crystal	space group	case	theory	remark	result	expt.
InGaNSb	Cm, No. 8	-	rVV10	-	volume per atom 21.6 Å^3/atom	-
monoclinic CDP	P2_1/m, No. 11	-4.5% [001] uniaxial strain	r2SCAN meta-GGA	doubtful: two programs disagree under PBEsol	wavenumber of the lowest-lying optical phonon at the Brillouin zone centre (negative if imaginary) -752.3 cm-1	-
KYZr2O6	P4/mmm, No. 123	-	DFT (PBEsol)	-	density ρ 4.969 g/cc; avg. NN distance rNN 2.196 Å; a 4.059 Å; cell length c 8.243 Å; mean distance d_avg of the 6 nearest atoms from the Zr site 2.060 Å	-
Zn2TiSnO6	R3, No. 146	+0.5% [0001] uniaxial strain	DFT (PBEsol)	-	total energy per atom referenced to zero strain 0.129 meV/atom; tension-positive uniaxial stress 0.978 GPa	-
Ba2H3NO6	P-62m, No. 189	-	PBE+D3	-	formation energy from the elements -1.71 eV atom⁻¹	-
Sc3BBi	Pm-3m, No. 221	-	r2SCAN+rVV10	doubtful: differences from other cells or methods may come from unequal k-meshes, smearings or other settings	isotropic aggregate VP 5.494 km s⁻¹; polycrystalline transverse sound velocity 3.430 km s⁻¹; elastic-constant Debye temperature TD 411.9 K	-
InAgCu2	P-3m1, No. 164	-	SCAN	doubtful	density of states within about 0.2 eV of the Fermi energy 0.274 states/eV per atom	-
Cd2FeO6	-	ultrathin sheet	HSE06 hybrid DFT	doubtful: this k-mesh is coarse for a metal	vacuum work function 7.38 eV	-
HfSi3C4	P3m1, No. 156	-	GFN1-xTB (tight binding)	doubtful	electron band mass 2.80 m0	-
hexagonal diamond Si	P63/mmc	-	DFT (PBE)	-	volume per atom 20.5 Å^3/atom	Si (Fd-3m): volume = 20.02 Å³/atom (298 K, diffraction)
TaWAs2	Pmm2, No. 25	-	DFT (PBEsol)	-	volume per atom 16.4 Å^3/atom	-
ordered Mo0.75W0.25S2	Imm2, No. 44	-	optB88-vdW	doubtful	electron band mass 0.64 m0	-
CoNiSi4	R-3m, No. 166	+1.5% [11-20] uniaxial strain	GFN1-xTB (tight binding)	-	total energy per atom referenced to zero strain 0.957 meV/atom; tension-positive uniaxial stress 1.414 GPa	-
ZrSn3Se8	P-3m1, No. 164	-	rVV10	-	bulk modulus K 34 GPa	-
GaAlBN3	P3m1, No. 156	at a pressure of 3 GPa	DFT (PBEsol)	-	directionally averaged hole effective mass (harmonic mean) 0.652 m0	-
ordered Mg0.5Zn0.5O	P-4m2, No. 115	(001) plane strained biaxially by -3%	GW (G0W0@PBE)	-	calculated lowest direct band-gap energy E_dir 3.865 eV	Mg0.5Zn0.5O (alloy, P63mc): band gap = 4.5 eV (film)
Ti8CN3	P2/m, No. 10	-	r2SCAN meta-GGA	-	shortest bond length from Ti to its first coordination sphere 2.075 Å; longest Ti–X distance (X = first-shell neighbor) 2.101 Å	-
MnN	Fm-3m	-	WC	not the ground state	magnetization M 1.30 μ_B/atom	-
wurtzite cadmium selenide	P6_3mc, No. 186	-	DFT-LDA	-	calculated lowest direct band-gap energy E_dir 0.369 eV	band gap = 1.74 eV (300 K)
TiV4Si3	I4/mcm, No. 140	-	DFT (PBE)	doubtful: the average over energy may be far from the value at the Fermi level itself, and can even change the other way	density of states within about 0.4 eV of the Fermi energy 0.854 states/eV per atom	-
B2 CoFe	-	(001) plane strained biaxially by -3%	DFT (PBEsol)	-	density of states within about 0.2 eV of the Fermi energy 0.804 states/eV per atom; Fermi velocity averaged over the Fermi surface 3.518 10⁵ m/s; spin polarization ratio near the Fermi energy -64.04 %; highest spin moment of any atom 2.637 μB; total energy per atom referenced to zero strain 15.44 meV/atom; avg. in-plane stress (+ = tension) -6.601 GPa	unstrained CoFe (Pm-3m): ordered moment = 2.9 μB (for Fe, ordered alloy, neutron diffraction and magnetometer)
ordered Sn0.5Si0.5O2	Cc, No. 9	-1.5% [100] uniaxial strain	HSE06@PBE	-	calculated lowest direct band-gap energy E_dir 4.623 eV	-
TaMoSe4	P-6m2	-2.25% biaxial strain in the (0001) plane, other dimensions held	vdW-DF-cx	-	density of states within about 0.2 eV of the Fermi energy 0.444 states/eV per atom	-
TiMoCN	R3m, No. 160	-	AM05	-	density of states within about 0.2 eV of the Fermi energy 0.398 states/eV per atom; Fermi velocity averaged over the Fermi surface 5.175 10⁵ m/s	-
Ga4Al2P3As3	P3m1, No. 156	-	GFN1-xTB (tight binding)	-	wavenumber of the lowest-lying optical phonon at the Brillouin zone centre (negative if imaginary) 34.61 cm-1	-
Bi3InN4	I4/mmm	on the lattice of Y3InN4	DFT (PBE)	-	density of states within about 0.2 eV of the Fermi energy 0.088 states/eV per atom	-
YNbO4	P21/c	-	r2SCAN meta-GGA	-	calculated bandgap energy 2.61 eV	YNbO4 (C2/c): band gap = 4.1 eV
LuNi5	P6/mmm, No. 191	-	SevenNet-l3i5 (machine-learned potential)	-	volume per atom 13.2 Å^3/atom	volume = 13.39 Å³/atom (diffraction)
ilmenite sodium antimonate	R-3, No. 148	(0001) plane strained biaxially by +0.5%	PET-OMat-S (machine-learned potential)	-	total energy per atom referenced to zero strain 0.558 meV/atom; avg. in-plane stress (+ = tension) 1.309 GPa	-
ScAl5N6	C2/m, No. 12	-2% [010] uniaxial strain	mBJ	-	electron band mass 0.60 m0	-
Al2B3N3P2	Cm, No. 8	at a pressure of 15 GPa	r2SCAN meta-GGA	-	longest Al–X distance (X = first-shell neighbor) 1.861 Å; relative volume variation -6.591 %	-
Ta3SiC4	P-43m, No. 215	-	PET-OMat-S (machine-learned potential)	-	formation energy from the elements 0.08 eV atom⁻¹	-